First-principles data

| Compound | Space group | Case | Method | Calculated widest band gap in the vicinity of the Fermi level [eV] | Calculated occupied-unoccupied gap [eV] | experiment |
|---|---|---|---|---|---|---|
| cesium peroxide (CsO) | Immm | chlorine substitutional on oxygen (Cl_O), 1 in 16 | DFT (r2SCAN) | 2.290 | 0.000 | - |
| MoSSe | P6̄m2 | - | PBEsol0 | 1.914 | 1.914 | MoSSe (P3m1): optical gap = 1.78 eV (film, 1 layer, 0 K, photoluminescence of the neutral exciton) |
| Mo₃WS₈ | Pmm2 | neutral sulfur vacancy (V_S) (site 3 of 4), 24-atom cell | PBE0@PBE | 1.605 | 1.605 | - |
| silicon carbide (SiC) | I4̄m2 | neutral antisite silicon on the carbon sublattice (Si_C), under -1.2% of biaxial strain in the (001) plane, 32-atom cell | HSE06@PBE | 1.181 | 1.181 | undoped SiC (phase not stated): band gap = 2.9 eV |
| LiBO2 | I-42d | - | DFT (PBE) | 7.478 | 7.478 | LiBO2 (P21/c): optical gap = 7.56 eV (vacuum-UV transmission cutoff) |
| Ga₆PAs₅ | P3m1 | - | AM05+SOC | 0.518 | 0.518 | - |
| Li₆SbBi | R3̄m | under -0.5% of biaxial strain in the (0001) plane ({111} on the underlying cubic axes) | B3LYP | 1.611 | 1.611 | - |
| arsenic(III) sulfide (As₂S₃) | C2/m | neutral sulfur vacancy (V_S) (site 3 of 3), 30-atom cell | HSE06@PBE | 1.217 | 1.217 | undoped As2S3 (amorphous): optical gap = 2.5 eV (absorption energy) |